At the r²SCAN level, TaNbC2 in P4/mmm shows an average DOS within approximately ±0.2 eV of the Fermi level of 0.320 states/eV per atom and an avg. Fermi velocity vF of 9.097 10⁵ m/s. At the PBE0@PBE level, Ca6N2PSb in P4/mmm shows a theoretical bandgap energy of 2.2 eV. Measurements on InN (P63mc) find a volume of 15.39 Å³/atom (diffraction). According to GFN1-xTB (tight binding), rock-salt InN in Fm-3m has a mean atomic volume of 14 Å³ per atom. According to PBE+D3(BJ), Sn2Pt2S7Se in Cm (+3% uniaxial strain along [100], other dimensions held) has a me* of 0.51 m₀. According to WC, Na2CuCl3 in P-3m1 (at 6 GPa) has a theoretical bandgap energy of 2.5 eV. According to PBE+D3(BJ), AsPS3 in C2/m has an average distance from the S site to its 3 nearest neighbors of 2.411 Å. According to GGA-PBEsol, Pb2SbVO6 in Amm2 (remark: doubtful: the run may have ended in a false, metastable or unconverged electronic or spin state) has a mass per unit volume of 8.825 g/cc, a mean nearest-neighbour distance of 2.071 Å, an a-axis lattice constant of 8.066 Å, a unit-cell parameter b of 5.622 Å, a c of 5.668 Å and an average distance from the V site to its 4 nearest neighbors of 1.965 Å. At the PET-MAD-S 1.6 (machine-learned potential) level, Pb2SeTe in R-3m (+2% biaxial strain in the (0001) plane, other dimensions held) shows a total energy per atom referenced to zero strain of 7.293 meV/atom and a ⟨σ∥⟩ (tension positive) of 1.740 GPa.